DFT results

Ca4PBiO in I4mm, -0.5% biaxial strain in the (100) plane | PET-MAD-S 1.6 (machine-learned potential) | volume: 24.1 Å³ per atom
PtPd in P4/mmm, #123, on the lattice of NiPt | EAM (force field) | bulk modulus: 460 GPa
FeRuAl2O6 in C2/m, #12 | PBEsol | density of states N(E) averaged over approximately EF ± 0.2 eV: 0.678 states/eV per atom | spin polarisation in the vicinity of the Fermi level: -21.99 % | maximum site-projected spin moment: 2.026 μB
Bi5GaSe4Te5 in P3m1 | HSE06@PBE | computed bandgap: 0.54 eV
bcc Fe in Im-3m, +4.5% biaxial strain in the (111) plane, other dimensions held | PBEsol | magnetization M: 2.27 μB per atom [measured: unstrained Fe (Im-3m): saturation moment per atom = 2.2 μB (bulk)]
ScMg in R-3m, #166 | WC (remark: doubtful: it includes the strain energy of another functional's geometry) | ΔEf: 0.03 eV per atom
silicon-III, +3% biaxial strain in the (001) plane | r2SCAN | volume: 19.2 Å³ per atom [measured: unstrained Si (Ia-3): volume = 18.26 Å³/atom (diffraction)]
Ge7C in C2/m | r2SCAN (remark: doubtful: it includes the strain energy of another functional's geometry) | ΔEf: 0.28 eV per atom
VZrSi2 in R-3m, #166 | PBE | volume: 16.8 Å³ per atom
Al7Sn in P4/mmm, #123 | PET-OMat-S (machine-learned potential) | lowest ω_opt(Γ) (< 0 if imaginary): 76.25 1/cm
chromium(III) telluride (Cr2Te3) in R-3, #148, +3.6% uniaxial strain along [0001], other dimensions held | LDA | magnetization M: 0.02 μB per atom [measured: unstrained Cr2Te3 (P-31c): net moment = 0.8 μB/atom (from magnetisation measurements)]
TiZr2HfSi4 in Pm, #6, +2% uniaxial strain along [001] | PET-OMat-S (machine-learned potential) | energy relative to the unstrained structure: 5.319 meV atom⁻¹ | σ (uniaxial, tension positive): 4.944 GPa
NbTa4C5 in R-3m, #166, -1.5% biaxial strain in the (0001) plane | PBE | lattice parameter a: 3.120 angstrom | unit cell dimension c: 39.22 angstrom | ρ_calc: 13.21 g/cc | mean NN distance: 2.222 angstrom | shortest center-to-vertex distance in the C coordination polyhedron: 2.215 angstrom | longest C bond length in the first coordination shell: 2.235 angstrom
titanium dioxide (TiO2) in C222_1, #20 | rigid-ion Morse (force field) | volume: 23.3 Å³ per atom [measured: TiO2 (P42/mnm): volume = 10.41 Å³/atom (diffraction)]
CuRbH2O2 in C2, #5 | PBEsol | ρ_calc: 3.236 g/cc | mean NN distance: 1.410 angstrom | lattice parameter a: 7.481 angstrom | unit cell dimension c: 4.219 angstrom | angle between the a and c axes of the conventional cell: 108.7 degrees | average Rb-site bond length (12 nearest neighbors): 3.005 angstrom
TiMnB in Fmmm | PET-OMat-S (machine-learned potential) | volume: 10.3 Å³ per atom
Zn2Hg2S3Se in P3m1, #156 | GW (G0W0@PBE) | computed min. direct gap: 0.714 eV
Cu2Ir2MoW3 in Pm, #6, +1.5% biaxial strain in the (010) plane | r2SCAN | longest Cu bond length in the first coordination shell: 2.881 angstrom | lattice strain perpendicular to the (010) planes: -1.026 %
Hf3S5Se, 2D slab, -0.75% biaxial strain in its plane | RPBE | electron affinity (EA): 4.97 eV
strontium aluminum tantalate (Sr2AlTaO6) in P4/mmm, #123, +3.6% shear strain between [001] and [100] | PET-OMat-S (machine-learned potential) | energy relative to the unstrained structure: 5.473 meV atom⁻¹ | shearing stress: 3.940 GPa
Al4LuCaGe4 in P2/m, #10 | SevenNet-0 (machine-learned potential) | lowest ω_opt(Γ) (< 0 if imaginary): 46.56 1/cm
In3GaAs2Sb2 in Cm, -1.2% biaxial strain in the (010) plane | r2SCAN | lattice parameter a: 14.42 angstrom | lattice parameter b: 4.440 angstrom | unit cell dimension c: 7.555 angstrom | ρ_calc: 5.631 g/cc | mean NN distance: 2.591 angstrom | shortest center-to-vertex distance in the In coordination polyhedron: 2.621 angstrom
Hf4ZrSe10 in P-3m1, -0.8% biaxial strain in the (0001) plane | r2SCAN+D3(BJ) | computed min. direct gap: 1.383 eV
NbMo in Pm-3m | LDA | density of states N(E) averaged over approximately EF ± 0.2 eV: 0.570 states/eV per atom | average electron speed at the Fermi level: 8.725 10⁵ m/s